{"compound": "(0001) ilmenite-type ZnSnO3 surface", "system": "d_slab = 4.8 Å", "method": "PBE", "ionization potential [eV]": 6.71}
{"compound": "Lu2NbVO8", "space_group": "I-4, No. 82", "system": "europium replacing lutetium (site 2 of 2), 1 of 4 replaced", "method": "PBEsol", "cell length a [Å]": 5.082}
{"compound": "Si2GeO6", "space_group": "C222, No. 21", "method": "PBE", "average bond length from Ge to its 4 closest atoms [Å]": 1.744}
{"compound": "ordered Hf0.5Zr0.5PI", "space_group": "Pm, No. 6", "method": "PBE+D3(BJ)", "orientationally averaged electronic relative permittivity εr,∞": 11.91, "long-wavelength index of refraction (isotropic average)": 3.451}
{"compound": "(111) cuprite Cu2O surface", "system": "d_slab = 7.3 Å", "method": "PBEsol", "mean nearest-neighbour distance [Å]": 1.841, "vertical distance between the film's topmost and bottommost nuclei [Å]": 6.209, "shortest nearest-neighbor distance [Å]": 1.825}
{"compound": "ordered AlAs0.25P0.5Sb0.25", "space_group": "Amm2, No. 38", "method": "PBE", "reciprocal of the direction-averaged inverse hole effective mass [m_0]": 0.260, "shear modulus (VRH average) [GPa]": 39.29, "E_VRH [GPa]": 98.80, "max. Γ phonon freq. (computed cell) [1/cm]": 400.9, "mixing energy relative to Al4As3Sb and Al4P3Sb in the Amm2 structure [meV per atom]": 0.731, "ν_VRH": 0.257}
{"compound": "(001) baddeleyite-type HfO2 surface", "system": "d_slab = 5.2 Å", "method": "PBE", "remark": "doubtful: the cells may differ in a second way, such as a distortion that only some of them made, so their differences needn't come from the stated change", "theoretical band gap [eV]": 4.39, "expt.": "bulk HfO2 (monoclinic, P21/c): band gap = 5.7 eV"}
{"compound": "LaAlO3", "space_group": "I4/mcm, No. 140", "method": "SevenNet-0 (machine-learned potential)", "formation energy [eV per atom]": -3.34, "expt.": "La2Al2O6 (R-3c): formation enthalpy = -3588 kJ/mol (298 K)"}
{"compound": "(010) NbWMo surface", "space_group": "Fmm2, No. 42", "system": "d_slab = 4.5 Å", "method": "PBEsol", "specific surface energy [J m-2]": 2.99}
{"compound": "ordered KBr0.75Cl0.25", "space_group": "Im-3m, No. 229", "system": "neutral bromine vacancy, supercell size: 32 atoms", "method": "PBEsol", "mean radial displacement of the defect's first coordination shell (positive outward) [Å]": 0.011, "largest host-atom relaxation distance [Å]": 0.035}
{"compound": "PtPdCo2", "space_group": "Pmmm, No. 47", "method": "WC", "theoretical band gap [eV]": 0.00}
{"compound": "(010) In2SbBi surface", "space_group": "P21/m, No. 11", "system": "d_slab = 7.2 Å", "method": "PBEsol", "remark": "doubtful", "density of states within about 0.2 eV of the Fermi energy [states/eV per atom]": 0.504}
{"compound": "trigonal Se", "method": "r2SCAN+D3(BJ)", "remark": "doubtful: it relaxed to a cell whose proportions differ from the given one's by over 8%", "V/N [Å3/atom]": 26.9, "expt.": "volume = 26.10 Å³/atom (diffraction)"}
{"compound": "ordered TiS1.5Se0.5", "space_group": "P3m1, No. 156", "method": "r2SCAN+D3(BJ)", "cell length a [Å]": 3.434, "lattice parameter c [Å]": 11.60}
{"compound": "ordered PbHf0.5Ti0.5O3", "space_group": "Pmm2, No. 25", "system": "chlorine replacing oxygen (next to 1 Hf and 1 Ti), Cl doping level: 16.7%", "method": "PBE", "remark": "doubtful: the run may have ended in a false, metastable or unconverged electronic or spin state", "total magnetic moment per cell [μB]": 0.000, "largest on-site spin moment [μB]": 0.000}
{"compound": "TiVSi4", "space_group": "C2", "system": "Zr substituting for Ti, 1 in 6", "method": "LDA", "remark": "doubtful: it includes the strain energy of another functional's geometry", "ΔE_sub [eV]": 0.15}